According to DFT (PBEsol), the (10-10) surface of Hf2Te3 (R-3) (7.9 Å film) has a work function φ of 4.45 eV. According to HSE12, hexagonal Li2IrSi3 (P63/mmc, no. 194) has a mean density of states in a window of roughly ±0.4 eV centred on EF of 0.213 states/eV per atom. According to r2SCAN meta-GGA, the (100) facet of tetragonal WPd3 (I4/mmm, no. 139) (5.8 Å film) has a mean density of states in a window of roughly ±0.2 eV centred on EF of 0.975 states/eV per atom. According to DFT (PBEsol), neutral oxygen in an interstitial position (O_i) in cubic SrAg5 (F-43m, no. 216) (24-atom cell, Ag-rich) has a formation energy of -1.57 eV. According to HSE06 hybrid DFT, substitutional tin on the gallium site (Sn_Ga) (site 2 of 5) in monoclinic In2Ga5P4As3 (Cm, no. 8) (1 in 10) (remark: doubtful: it includes the strain energy of another functional's geometry) has an energy of substitution of 1.94 eV. At the optPBE-vdW level, tetragonal Rh3Al (I4/mmm, no. 139) shows a mean density of states in a window of roughly ±0.4 eV centred on EF of 0.882 states/eV per atom. According to r2SCAN meta-GGA, hexagonal Ba4CaAl5Sn (P-6m2, no. 187) has a unit-cell edge length a of 5.956 Å and a lattice constant c of 11.02 Å. According to DFT (PBEsol), the (010) facet of monoclinic YScO4 (Cm, no. 8) (7.1 Å film) has an ionization potential (IP) of 4.37 eV. At the r2SCAN meta-GGA level, a neutral Ti-on-Si antisite (site 1 of 2) in Ti2Nb8Ge3Si3 (P1) (32-atom cell) shows a mean density of states in a window of roughly ±0.4 eV centred on EF of 0.643 states/eV per atom. According to r2SCAN meta-GGA, the (100) surface of ScPtCu (I4mm) (8.4 Å film) has a surface energy of 1.80 J/m2. At the MS0 level, Sc3InGa2Al4N10 (C2) shows a hole eff. mass (directional harmonic avg.) of 3.605 m_0. At the HSE06 hybrid DFT level, tetragonal TiWCo3Al3 (P-4m2, no. 115) shows a mean density of states in a window of roughly ±0.4 eV centred on EF of 0.259 states/eV per atom, an electron spin polarization in an energy window around EF of -17.45 % and a highest spin magnetic moment among all atomic sites of 2.068 μ_B. At the r2SCAN meta-GGA level, triclinic V9Zn2Si16 (P1, no. 1) (close pair) shows a minimum distance between the two zinc atoms of 2.496 Å. According to DFT (PBEsol), the (100) surface of V3C (Pmmn) (6.2 Å film) has a work function φ of 4.56 eV. At the DFT (PBEsol) level, the (100) facet of tetragonal MgPt2Al (I4/mmm, no. 139) (10.2 Å film) shows a surface energy of 1.61 J/m2. At the r2SCAN meta-GGA level, the (110) facet of double perovskite Ba2YOsO6 (11.8 Å film) (remark: not the ground state) shows a mean density of states in a window of roughly ±0.2 eV centred on EF of 0.207 states/eV per atom, an electron spin polarization in an energy window around EF of -1.36 % and a highest spin magnetic moment among all atomic sites of 1.514 μ_B. At the r2SCAN meta-GGA level, the (010) facet of monoclinic Sc2Te3 (C2/c, no. 15) (6.1 Å film) shows an EA of 3.91 eV. According to HSE06 hybrid DFT, monoclinic Ti10PdPt (C2/m, no. 12) has a formation energy per atom of -0.27 eV/atom. According to HSE12, tetragonal FePt4 (I4/m, no. 87) has a mean density of states in a window of roughly ±0.4 eV centred on EF of 0.458 states/eV per atom, an electron spin polarization in an energy window around EF of -41.42 % and a highest spin magnetic moment among all atomic sites of 3.832 μ_B. According to HSE06 hybrid DFT, the (010) surface of Ag3Zn3Ga2 (C2/m) (8.5 Å film) has a work function φ of 4.13 eV. According to DFT (PBEsol), the (11-20) surface of InAl3P2Sb2 (P3m1) (10.4 Å film) has an ionization potential (IP) of 5.00 eV. At the r2SCAN+D3(BJ)-ATM level, substitutional bromine on the oxygen site (Br_O) (3-fold site) in ferroelectric orthorhombic HfO2 (1 in 16) shows a M_tot per cell of 1 μ_B and a highest spin magnetic moment among all atomic sites of 0.190 μ_B. According to DFT (PBEsol), monoclinic Ba2Y2LiCuSe6 (Pm, no. 6) has a bulk modulus B0 of 47 GPa. At the WC level, tetragonal Co2AuTe4 (I41/amd, no. 141) shows a mean density of states in a window of roughly ±0.4 eV centred on EF of 0.491 states/eV per atom. At the DD-RSH-CAM level, Te substituting for Zn (site 1 of 2) in Zn3V2O8 (Cmce) (1 in 6) (remark: doubtful) shows a computed widest DOS gap near the Fermi level EF of 2.985 eV. Measurements on undoped Zn3V2O8 (Cmce) find a band gap of 2.96 eV (powder, UV-vis absorption edge with integrating sphere). At the TASK level, a film with its surfaces parallel to the (11-20) planes of CdInPSe (about 8 Å thick (on the ordered crystal's own axes), with As for the outermost P) shows an ionization potential (IP) of 5.61 eV. According to r2SCAN meta-GGA, substitutional silver on the magnesium site (Ag_Mg) in orthorhombic MgZnSiO4 (Pmc21, no. 26) (1 in 4) has a computed widest DOS gap near the Fermi level EF of 2.368 eV and a computed E_gap (HOMO-LUMO) of 0.493 eV. At the HSE06 hybrid DFT level, neutral antisite tantalum on the hafnium sublattice (Ta_Hf) in triclinic Hf2Ta2C3 (P-1, no. 2) (35-atom cell, from the pure elements) (remark: doubtful: it includes the strain energy of another functional's geometry) shows a formation energy of 0.58 eV. At the MACE-MPA-0 (machine-learned potential) level, tetragonal Zr4Ti3Mn5V4 (I4mm, no. 107) shows a mean atomic volume of 15.4 Å³ per atom. According to vdW-DF-cx, substitutional bromine on the sulfur site (Br_S) (site 1 of 5) in monoclinic Sn3Pt2S10 (C2/m, no. 12) (1 in 30) (remark: doubtful: it includes the strain energy of another functional's geometry) has an energy of substitution of 0.05 eV. According to HISS, the (100) facet of triclinic SnHgS2 (P-1, no. 2) (7.5 Å film) (remark: doubtful: it includes the strain energy of another functional's geometry) has a surface energy of 0.13 J/m2. According to DD-RSH-CAM, rhombohedral BiAlO3 (R3c, no. 161) has a computed widest DOS gap near the Fermi level EF of 4.887 eV and a computed E_gap (HOMO-LUMO) of 4.887 eV.